{"compound": "LiC₂S₂", "space_group": "C2/m", "method": "MACE-MPA-0 (machine-learned potential)", "remark": "without LO-TO splitting", "top zone-centre optical mode [cm⁻¹]": 1347}
{"compound": "PdF₄", "space_group": "Fdd2", "system": "+0.8% biaxial strain in the (001) plane", "method": "r²SCAN", "unit-cell edge length a [angstrom]": 9.233, "b-axis length [angstrom]": 9.501, "c-axis lattice parameter [angstrom]": 5.728, "volumetric mass density [g cm⁻³]": 4.823, "average distance from each atom to its closest neighbor [angstrom]": 1.885, "shortest Pd nearest-neighbour distance [angstrom]": 1.844, "experiment": "PdF4 (Fdd2): a = 9.24, b = 9.339, c = 5.828 Å (diffraction, on the paper's own axes)"}
{"compound": "Li₃PSSe₃", "space_group": "Cm", "method": "GGA-PBEsol", "heat of formation [eV atom⁻¹]": -0.80}
{"compound": "TaNiGa", "space_group": "F4̄3m", "system": "+2% biaxial strain in the (001) plane", "method": "B1WC", "calculated Eg [eV]": 0.59}
{"compound": "SrWO4", "space_group": "R-3m", "method": "MACE-MPA-0 (machine-learned potential)", "cell volume per atom [A^3/atom]": 12.7}
{"compound": "roquesite (CuInS₂)", "system": "+3% biaxial strain in the (001) plane", "method": "GW (G0W0 from HSE06)", "calculated Eg [eV]": 0.96, "experiment": "unstrained CuInS2 (I-42d): band gap 1.56 eV (powder, optical transmission)"}
{"compound": "Na₃TaSe₄", "space_group": "I4̄2m", "system": "at 3 GPa", "method": "r2SCAN+D3(BJ)-ATM", "remark": "without LO-TO splitting", "top zone-centre optical mode [cm⁻¹]": 293}
{"compound": "In2Sb2S3Se3", "space_group": "R3m", "system": "+1% biaxial strain in the (0001) plane", "method": "rVV10", "remark": "without LO-TO splitting", "top zone-centre optical mode [cm⁻¹]": 248}